Formula; Symmetry; Method; Result; measured
K3Ta3O6(BO3)2; P-62m; r2SCAN shifted to the HSE06 gap; "n_⊥c (λ = 589 nm) 1.94; n_c(589 nm) 1.97"; -
C₇H₈KNO₃; P2₁/c; hybrid DFT (HSE06); "calculated smallest direct band-gap energy E_g,dir 4.23 eV; calculated SOC-corrected band gap 4.19 eV"; -
RbGeBr₃ (rubidium germanium bromide); Pna2₁; r2SCAN+rVV10; volume 33.9 Å³/atom; volume = 34.80 Å³/atom (diffraction)
Tl₂Pa₃Se₈; C2/m; r2SCAN+rVV10; J_s 0.027 T; -
BaZn₂AlSi; Imm2; DFT (r2SCAN); "ħω_p (intraband, unscreened) 3.92 eV; minimum unscreened ħω_p over polarizations 2.06 eV; ħω of the lowest plasmon 12.11 eV; fraction of incident sunlight absorbed by an opaque specimen 46 %; T_lum (film thickness 10 nm) 18 %; spectral width of the hyperbolic regime 0.12 eV"; -
Ba₂IrNSe; P4/mmm; r2SCAN+rVV10; "L* value 69; a* -2; b* coordinate in CIELAB colour space 19; C* 19"; -
CaPd₂Ag₄; I4/mmm; DFT (r2SCAN); "L* value 80; a* 3; b* coordinate in CIELAB colour space 8; C* 9"; -
MgPt₆B₃; Cm; DFT (r2SCAN); "mean Mg Bader volume 5.6 Å³; mean Pt Bader volume 18.7 Å³; mean B Bader volume 6.3 Å³"; -